DFT results

At the r2SCAN level, LaThBiN (P4/nmm, no. 129) shows a calculated energy gap of 0.00 eV.

According to r2SCAN, Ti4B8H (Fmm2, no. 42) (no spin) has a calculated density of 4.45 g/cm3, an energy of cohesion of 6.33 eV atom⁻¹ and a N(EF) of 0.211 per eV per atom.

According to r2SCAN, AcRu2B2 (I4/mmm, no. 139) has an atomic volume of 16.9 A^3/atom.

According to r2SCAN, Ra2ScGaO5 (Cmcm, no. 63) has an atomic volume of 16.0 A^3/atom.

At the r2SCAN level, KHo2Al7C7 (P-6m2, no. 187) shows a ΔEf of -0.35 eV atom⁻¹.

According to our DFT code (PBEsol), 20 nm As-doped Si layer (1×10²¹ cm⁻³) on a substrate doped with B (1×10¹⁸ cm⁻³) after annealing at 1250 °C for 0.1 s has an anneal-induced dopant drive-in of 10.1 nm, a sheet resistivity of 237 Ω/sq, a junction slope of 1.05 nm/decade and an active dopant concentration at the surface of 22.7 10¹⁹ cm⁻³.

According to VASP (PBEsol), GaAs grown in a hydrogen ambient (10^−1 bar, 720 °C, anion share 0.75) with Be at a doping level of 10^20.7 cm⁻³ and given a post-growth anneal at 550 °C has a log₁₀(p/cm⁻³) of 20.70 and an acceptor ionization energy of 0.0202 eV.

According to r2SCAN+rVV10, LiMg3NbO6 (C2, no. 5) has a ΔEf of -2.88 eV atom⁻¹.

At the PBE level, Rb3Ba5Au10Sn2 (R-3m, no. 166) shows a ΔEf of -0.61 eV atom⁻¹.

At the PBEsol level, a doped AlSb layer (d = 0.7 µm, N = 1·10¹⁵ cm⁻³) shows a formation enthalpy from the binaries of 0.0 meV per atom.

At the r2SCAN level, the (001) surface of La3Ta2N6 (I4/mmm) shows a surface formation energy of 1.09 J/m2.

According to r2SCAN+rVV10, Ti3As2S6 (R-3m) has an atomic volume of 20.1 A^3/atom.

At the DFT code (LDA) level, Hf on nitride planes Al·Al·Al·Al·Al·Al·Al·Al on GaN at −1% strain, In in channel plane 2 (remark: planes in order from the GaN) shows a 2DEG sheet density of 37.0 10¹²/cm², an avg. barrier height of 1.49 eV, a smallest buckling of any nitride plane of 0.56 Å, a depth of the channel electron gas of 3.38 Å and a subband energy separation of 0.989 eV.

According to r2SCAN, ReGa3 (Cmcm, no. 63) has a total magnetic moment per atom of 0.00 μ_B/atom.

According to RPBE, Ir/Re/Ru(0001) at +1.5% strain, 150 °C, 100 Pa has a minimum site-exchange energy with the second layer of 0.39 eV and a ΔE‡(O + H) of 0.94 eV.

At the DFT code (r2SCAN) level, GaSb grown at 550 °C with anion share 0.42, incorporating 20% GaAs and 10^15.3 zinc atoms per cm³ shows a log₁₀(p/cm⁻³) of 17.07, an acceptor ionization energy of 0.0130 eV and a solute supersaturation Δμ of -1.36 eV.

At the r2SCAN level, Li2Nb8Rh7Pt2 (I4/mmm, no. 139) shows an atomic volume of 15.5 A^3/atom.

At the VASP (r2SCAN) level, silicon doped with 4×10¹³ cm⁻³ of aluminum at a strain of +0.6% (remark: the next with an even envelope) shows an energy separation to the next level of 28.9 meV.

According to r2SCAN, Ra2Sc2O5 (Pbcm, no. 57) (no spin) has a ΔEf of -3.30 eV atom⁻¹.

At the PBE level, the (0001) CsLa2Au3Ge3 surface (P-6m2, no. 187) shows a surface formation energy of 0.26 J/m2.

At the BEEF-vdW level, Li11Ir7Pt4Ga22 (C2/m) shows an atomic volume of 14.7 A^3/atom.

According to our DFT code (r2SCAN), co-doped GeSi alloy (Si fraction: 35%, Ga doping: 10^20.7/cm³, Sn doping: 10^20/cm³, growth conditions: 550 °C and 10^0 bar hydrogen) has a log₁₀(p/cm⁻³) of 20.70.

At the VASP (r2SCAN) level, GaP doped with cadmium to 2×10¹⁶ cm⁻³ and strained by +0.6% (remark: the next with an even envelope) shows an energy separation to the next level of 35.2 meV.

According to a hybrid's calculation of manganese's light (HSE06 ΔSCF on r2SCAN+U's structure, scaled to measurement), KBa3SbO6 (R-3c) has a spectral position of the Mn(IV) ²E line of 1.86 eV.

At the r2SCAN level, KLiZnO2 (C2/m, no. 12) shows a ΔEf of -1.71 eV atom⁻¹.

At the G₀W₀@r2SCAN level, Zn3S2F2 (I-4m2, no. 119) (start: r²SCAN) shows a lowest direct r2SCAN+G0W0 bandgap of 4.24 eV and an Eg,dir − Eg (G0W0 on r2SCAN) of 0.00 eV.

According to optB86b-vdW, InSbO4 (P21212) has an atomic volume of 12.3 A^3/atom.

According to VASP (PBEsol with hybrid band edges), CuI:Se (N_Se = 10^15.1 cm⁻³, T_growth = 200 °C, anion share = 1) has a log₁₀(p/cm⁻³) of 19.03, an acceptor ionization energy of 0.375 eV, a decimal logarithm of the compensation charge density in cm⁻³ of 16.11 and a solute supersaturation Δμ of -0.000220 eV.

According to optB86b-vdW, lithium chlorate (R-3, no. 148) has a calculated density of 2.56 g/cm3. As measured, LiClO3 (phase not stated) has a density of 2.631 g/cm³ (293 K).

According to PBE, the (001) Ba3Mo4Ru2P6 surface (I4/mmm, no. 139) (another cut) has a surface formation energy of 0.93 J/m2.

At the DFT code (PBEsol) level, ZrO2: monoclinic ZrO2 with 1 Nb added, and 1 O and 1 Zr removed, in charge state +1, structure 6c28d2 shows a ΔE vs. initial structure of -0.50 eV.

At the r2SCAN+rVV10 level, witherite (BaCO3) (Pnma) shows a total magnetic moment per atom of 0.00 μ_B/atom.